PBE+D3(BJ) predicts that MgO₂Sn (Pm, no. 6) has an a-axis lattice constant of 6.162 Å, a cell parameter along the b axis of 4.012 Å, a c-axis length of 8.365 Å, a density ρ of 4.284 g cm⁻³, a mean nearest-neighbor separation of 2.051 Å and an interaxial angle β in the conventional cell of 100.2 °.

DFT-PBEsol predicts that CrHfN₂ (P-6, no. 174) (remark: doubtful: it includes the strain energy of another functional's geometry) has a formation energy of -1.1 eV atom⁻¹.

rigid-ion Morse (force field) predicts that CaO₆SrTi₂ (I-42m, no. 121) (shear strain of +3% between the [100] and [001] directions) has an E_strain of 3.844 meV atom⁻¹ and a σ_shear of 3.614 GPa.

PET-OMat-S (machine-learned potential) gives TiTaW2Co12 (Amm2) (+1.5% biaxial strain in the (001) plane) a cell volume per atom of 12 A^3/atom.

SevenNet-0 (machine-learned potential) predicts that Al (Fm-3m) has a Debye temperature ΘD from the average sound velocity of 377.2 K. In experiments on it, the Debye temperature is 390 K (fcc, calorimetric, approximate).

DFT-PBE gives CCaN₂ (R-3m, no. 166) (under uniaxial strain of +2.4% in the [11-20] direction, other dimensions fixed) a lowest zone-center optical phonon frequency (negative if imaginary) of 217.0 cm-1, an orientationally averaged electronic relative permittivity εr,∞ of 3.308 and a direction-averaged n(0) of 1.819.

DFT (LDA) predicts that C₅Si₄Sn (R3m, no. 160) (+2.4% (10-10) biaxial strain) has a mean in-plane normal stress in the tension-positive convention of 11.01 GPa.

DFT-PBEsol gives GaP₂Sb (P-4m2, no. 115) (using the GaAlP₂ cell parameters) a DOS near EF (about ±0.2 eV) of 0.582 states/eV per atom.

DFT-PBEsol predicts that F₂Pb (Fm-3m, no. 225) (+1.2% (001) biaxial strain) has a mh* (harmonic average over directions) of 3.760 m_e, an E_strain of 1.444 meV atom⁻¹ and a mean in-plane normal stress in the tension-positive convention of 1.415 GPa.

DFT-PBEsol gives ScHfZr3AlN2 (P3m1) a formation energy of -1.1 eV atom⁻¹.

optB88-vdW gives GaAlN2 (P3m1) a cell volume per atom of 11 A^3/atom.

DFT (LDA) predicts that D022 Al₃Ta (remark: doubtful: differences from other cells or methods may come from unequal k-meshes, smearings or other settings; without LO-TO splitting) has a top zone-centre optical mode of 363 cm-1.

HSE06@PBE predicts that BaPbZr2O6 (Pmm2) (-1.5% biaxial strain in the (001) plane) has a calculated minimum direct band gap of 5.066 eV.

DFT (LDA) predicts that Ge₃N₈Si₃ (Imm2, no. 44) (-1.5% (001) biaxial strain) has a mh* (harmonic average over directions) of 0.956 m_e, an E_strain of 6.751 meV atom⁻¹ and a mean in-plane normal stress in the tension-positive convention of -8.280 GPa.

DFT-PBE predicts that Ca4ZnO5 (I4/mmm) (+0.8% uniaxial strain along [001]) has an E_strain of 0.392 meV atom⁻¹ and a uniaxial normal stress (compression negative) of 1.316 GPa.

DFT-PBE gives AuBiPdSn (P3m1, no. 156) (using the AuCuSnBi cell parameters) a DOS near EF (about ±0.2 eV) of 0.489 states/eV per atom.

PET-OMAD-S (machine-learned potential) gives MoNbP₃Ta (P-6, no. 174) a second-order elastic constant C44 of 179.8 GPa, an isotropic Poisson ratio (VRH) of 0.263, a longitudinal sound velocity vl (polycrystalline) of 6.342 km s⁻¹, a speed of sound (shear waves, polycrystal) of 3.597 km s⁻¹ and a Debye temperature ΘD from the average sound velocity of 482.7 K.

DFT-PBEsol predicts that GaInO₄Zn (R3m, no. 160) (-2% (0001) biaxial strain) has an a-axis lattice constant of 3.251 Å, a c-axis length of 26.29 Å, a density ρ of 6.497 g cm⁻³, a mean nearest-neighbor separation of 1.974 Å, a shortest center-to-vertex distance in the Zn coordination polyhedron of 1.964 Å and a maximum first-shell Zn–neighbour separation r_max of 1.978 Å. When GaInO4Zn (R-3m) is measured, the density is 6.1 g/cm³ (single crystal, epitaxial film, X-ray reflectivity).

DFT-PBEsol gives Al₄C₆Hf₃ (R-3m, no. 166) (+1.5% (0001) biaxial strain) an a-axis lattice constant of 3.351 Å, a c-axis length of 48.34 Å, a density ρ of 7.582 g cm⁻³, a mean nearest-neighbor separation of 2.124 Å, a shortest center-to-vertex distance in the Al coordination polyhedron of 1.939 Å and a maximum first-shell Al–neighbour separation r_max of 2.166 Å.

r2SCAN+D3(BJ) predicts that BiSbTl₂ (P4/mmm, no. 123) (external pressure of 6 GPa) has a lowest zone-center optical phonon frequency (negative if imaginary) of 16.79 cm-1.

DFT-PBEsol gives sinoite (N₂OSi₂) a calculated band gap of 4.9 eV.

rev-vdW-DF2 gives CdI2-type PtSe₂ a DOS near EF (about ±0.2 eV) of 0.203 states/eV per atom.

PET-OMAD-S (machine-learned potential) predicts that NbMo2CN2 (P-6m2) has a second-order elastic constant C44 of 196.0 GPa, an isotropic Poisson ratio (VRH) of 0.255, a longitudinal sound velocity vl (polycrystalline) of 8.143 km s⁻¹, a speed of sound (shear waves, polycrystal) of 4.669 km s⁻¹ and a Debye temperature ΘD from the average sound velocity of 711.5 K.

DFT (LDA) predicts that PtSn₄Te₁₀ (P-3m1, no. 164) (external pressure of 4 GPa) has a calculated band gap of 0.0 eV.

DFT (LDA) gives TiVW (Imma, no. 74) a DOS near EF (about ±0.2 eV) of 1.208 states/eV per atom.

DFT-PBE gives As₂W (I4/mmm, no. 139) a cell volume per atom of 19 A^3/atom.

DFT-PBE predicts that HfO₈SiZr₂ (I-4, no. 82) has a mh* (harmonic average over directions) of 2.180 m_e.

DFT-PBE predicts that full-Heusler MnNi₂Sb has a DOS near EF (about ±0.2 eV) of 0.577 states/eV per atom, a Fermi velocity averaged over the Fermi surface of 4.386 10⁵ m/s, a spin polarization ratio near the Fermi energy of -9.78 % and a largest atomic spin magnetic moment of 3.477 μB.

PET-MAD-S 1.6 (machine-learned potential) predicts that HgLu (Pm-3m, no. 221) (using the LuAu cell parameters) has a longitudinal sound velocity vl (polycrystalline) of 3.353 km s⁻¹, a speed of sound (shear waves, polycrystal) of 1.559 km s⁻¹ and a Debye temperature ΘD from the average sound velocity of 188.6 K.

DFT-r2SCAN gives Al₂Ni (Immm, no. 71) (remark: without LO-TO splitting) a top zone-centre optical mode of 456 cm-1.

DFT-PBEsol gives F₄K₂Pd (I4/mmm, no. 139) a cell volume per atom of 17 A^3/atom.

DFT-HSE06 predicts that NiWO4 (P2/c) has a largest atomic spin magnetic moment of 1.729 μB. Experiment gives it an ordered moment of 2.25 μB (single crystal, for Ni, single-crystal neutron diffraction).